First-principles data

When Sb2O5 (space group Fdd2) is calculated with CAM-B3LYP+SOC, the computed minimum direct band gap is 5.809 eV.
When Sr2GeO4 (space group Ama2) (-1% biaxial strain in the (010) plane) is calculated with DFT-HSE06, the computed minimum direct band gap is 4.946 eV.
When Pt4S3Se3Te2 (space group P3m1) is calculated with HSEsol, the computed minimum direct band gap is 1.253 eV.
We ran DFT-HSE06 on monoclinic RbO3Cl (space group P21/m) and found that its computed minimum direct band gap is 7.511 eV.
When rhombohedral H4PbNCl3 (space group R3) (at 4 GPa) is calculated with GW (G0W0@PBE), the computed minimum direct band gap is 4.157 eV.
When cubic InHgF3 (space group Pm-3m) is calculated with GW (G0W0@r²SCAN), the computed minimum direct band gap is 5.239 eV.
We ran DFT-r2SCAN on rhombohedral RaSnF6 (space group R-3) and found that its computed minimum direct band gap is 6.291 eV.
We ran WC on tetragonal Cs2ZnSnTe4 (space group I-42m) and found that its computed minimum direct band gap is 1.287 eV.
We ran evGW0@r²SCAN on orthorhombic KNaCu2Br4 (space group I222) and found that its computed minimum direct band gap is 4.646 eV.
When ilmenite CdSnO3 (space group R-3) (+2.4% biaxial strain in the (10-10) plane) is calculated with optB88-vdW, the computed minimum direct band gap is 1.123 eV. Experiment gives unstrained CdSnO3 (ilmenite, R-3) a band gap of 3.07 eV.
We ran DD-r²SCANH on CdSnTeO6 (space group P312) and found that its computed minimum direct band gap is 4.923 eV.
We ran r²SCAN+rVV10 on MgAs2 (space group I4122) (on the lattice of CdAs2) and found that its computed minimum direct band gap is 1.060 eV.
We ran DFT-HSE06 on orthorhombic Hg3CdSe2Te2 (space group Pmm2) and found that its computed minimum direct band gap is 0.216 eV.
We ran B1WC on monoclinic AlIn3SbAs3 (space group Pm) and found that its computed minimum direct band gap is 0.260 eV.
We ran ωB97X on rhombohedral GeBi2SeTe3 (space group R3m) (remark: doubtful) and found that its computed minimum direct band gap is 4.166 eV.
When MgAgAs-type TiPtGe (+0.75% uniaxial strain along [110]) is calculated with GW (G0W0@HSE06), the computed minimum direct band gap is 2.355 eV.
When chalcopyrite ZnGeP2 (space group I-42d) (+3.6% biaxial strain in the (001) plane) is calculated with DFT-HSE06, the computed minimum direct band gap is 1.672 eV. When unstrained ZnGeP2 (I-42d) is measured, the smallest direct gap is 2.39 eV (300 K, reflectance spectra).
We ran DFT-HSE06 on PbLaNaSeTe2 (space group Cmcm) and found that its computed minimum direct band gap is 1.986 eV.
We ran DFT-r2SCAN on monoclinic HfO2 (space group P21/c) (+3% uniaxial strain along [001], other dimensions held) and found that its computed minimum direct band gap is 4.713 eV. When unstrained HfO2 (monoclinic, P21/c) is measured, the smallest direct gap is 5.61 eV (powder, 300 K, diffuse reflectance).
When rhombohedral Cs4BeSb2 (space group R-3m) is calculated with DD-RSH-CAM+SOC, the computed minimum direct band gap is 2.221 eV.
We ran DFT-HSE06 on rhombohedral GeSiC3 (space group R-3m) and found that its computed minimum direct band gap is 1.719 eV.
When KAgF2 (space group P63/mmc) (+3% biaxial strain in the (11-20) plane, other dimensions held) is calculated with vdW-DF-cx, the computed minimum direct band gap is 2.116 eV.
We ran OFR2 on monoclinic HfTi2GeO8 (space group C2/m) and found that its computed minimum direct band gap is 1.927 eV.
We ran r²SCAN0 on tetragonal CaFI (space group P4/nmm) and found that its computed minimum direct band gap is 6.560 eV.